* Ag4Cu3In3 (Amm2), at 20 GPa: DFT-PBEsol lattice constant a 4.497 Å, lattice constant b 2.793 Å, length of lattice vector c 23.31 Å, crystallographic density Dx 10.96 g/cc, mean nearest-neighbour distance 2.645 Å, minimum distance from In to its nearest neighbors 2.579 Å
* CaYb (Pmmn), uniaxial [100] strain of -2.25%: DFT-PBEsol longest Ca bond length in the first coordination shell 3.825 Å, average transverse strain 0.606 %
* Hg6STe5 (P-4m2): Stillinger-Weber (force field) bulk modulus 46 GPa
* NaCl-type LaBi: DFT-PBEsol volume 35.3 Å³ per atom
* VRu5Co4 (P4/mmm), fixed VFe5Co4 cell: DFT-PBEsol near-Fermi-level density of states (DOS, window half-width ≈ 0.2 eV) 1.301 states/eV per atom, spin polarization around the Fermi energy -44.26 %, maximum atom-resolved spin moment 1.237 μB
* HfTi3O8 (C2/m): DFT-r2SCAN minimum distance from Hf to its nearest neighbors 2.058 Å, longest Hf bond length in the first coordination shell 2.063 Å
* RuFe (Cmmm): WC net spin moment 1.60 Bohr magnetons per atom
* CdFeF4 (I4/mcm): PBE+U enthalpy of formation -2.50 eV per atom
* Mg2Zn2Se3Te (Cm): HSE06@PBE calculated VBM–CBM gap 2.24 eV
* InScO3 (R3c): DFT-PBEsol enthalpy of formation -2.62 eV per atom
* Cr3P2O8 (P21/c): PBE+U lattice constant a 5.052 Å, lattice constant b 9.677 Å, length of lattice vector c 8.228 Å, conventional unit cell angle β 126.7 degrees [measured: a = 4.964 Å (single crystal, single-crystal diffraction, on the paper's own axes)]
* CuZnS2 (P-4m2): PET-OMat-S (machine-learned potential) volume 18.9 Å³ per atom
* Y3Sc2In3N8 (Cm), biaxially strained by +3% in the (010) plane, cell otherwise fixed: PET-OMAD-S (machine-learned potential) energy difference ΔE with respect to the unstrained lattice 27.18 meV atom⁻¹, mean in-plane stress (negative in compression) 10.66 GPa
* W4S5Se3 (Cm), Cm order with 40% unlike pairs: MACE-MPA-0+D3(BJ) (machine-learned potential) volume 18.9 Å³ per atom
* MoPdGe (P-62m), biaxially strained by +3% in the (10-10) plane, cell otherwise fixed: DFT-PBE mean nearest-neighbour distance 2.545 Å, minimum distance from Ge to its nearest neighbors 2.442 Å, longest Ge bond length in the first coordination shell 2.711 Å
* RhAg3Sn4 (P2/m): DFT-PBEsol average distance from the Rh site to its 8 nearest neighbors 2.712 Å